Crystal, Symmetry, System, experimental value, Theory, Remark, Result
Cd2Zn3SeTe4, R3m, -1.6% uniaxial strain along [1-100], -, DFT (PBEsol), -, cell volume per atom 29.0 Å3/atom
Zn2Hg2Se3Te, Pm, -, -, DFT (PBEsol), -, Zn-site bond length averaged over the 4 nearest neighbours 2.530 Å
Cu2ZnSiTe4, I-42m, at 4 GPa, -, DFT (PBEsol), -, m_e* 0.18 m₀
HfTi6N7, I4/mmm, -, -, PET-OMat-S (machine-learned potential), -, wavenumber of the lowest-lying optical phonon at the Brillouin zone centre (negative if imaginary) 84.77 cm-1
NbMoAl6, Cmmm, -, -, r2SCAN meta-GGA, -, cell volume per atom 15.3 Å3/atom
ScIn2Al3N6, P31m, -, -, MACE-MPA-0 (machine-learned potential), -, ΔE_f -0.91 eV per atom
RuCo2Ni2Si10, R-3m, -2% (0001) biaxial strain, -, SevenNet-l3i5 (machine-learned potential), -, strain energy per atom 4.738 meV atom⁻¹; average of the two in-plane principal stresses (tension taken as positive) -2.651 GPa
H4NBr phase IV, -, -, volume 10.67 Å³/atom (diffraction), PET-OMat-S (machine-learned potential), -, cell volume per atom 11.1 Å3/atom
MnNBr, P-6m2, -, -, r²SCANh, not the ground state, highest spin moment of any atom 4.504 Bohr magnetons
VSnS4, P-3m1, -, -, r²SCAN+rVV10, doubtful, density of states within about 0.2 eV of the Fermi energy 0.303 states/eV per atom; spin polarisation near the Fermi level 91.81 %
Mg2CdZnO4, Cm, -, -, DFT (PBE), -, cell volume per atom 13.3 Å3/atom
niobium nitride (NbN), Fm-3m, -, "a = 4.388 Å (δ, NaCl type, N-deficient, NbN0.88-NbN0.98), density 8.43 g/cm³ (B1 (NaCl))", r2SCAN meta-GGA, -, a-axis length 4.406 Å; calculated density 8.303 g cm⁻³; mean nearest-neighbour distance 2.203 Å; shortest interatomic distance involving Nb 2.203 Å
SnVS2Se2, P-6m2, -, -, PBE+D3(BJ), -, cell volume per atom 19.8 Å3/atom
MnFePd6, P4/mmm, same cell size and shape as MnFeNi6, -, DFT (PBEsol), -, mean nearest-neighbour distance 2.474 Å; Pd-site bond length averaged over the 12 nearest neighbours 2.479 Å
β-gallium selenide, -, -2.4% (0001) biaxial strain, "unstrained GaSe (P63/mmc): smallest direct gap 1.97 eV (powder, diffuse reflectance)", HSE06 hybrid DFT, -, calculated min. direct gap 2.329 eV
TiCu, Amm2, "uniaxially strained by -3% along [100], zero transverse strain", -, r2SCAN meta-GGA, -, mean nearest-neighbour distance 2.591 Å; min. Cu–1NN distance 2.503 Å; maximum distance from Cu to its first-shell neighbors 2.856 Å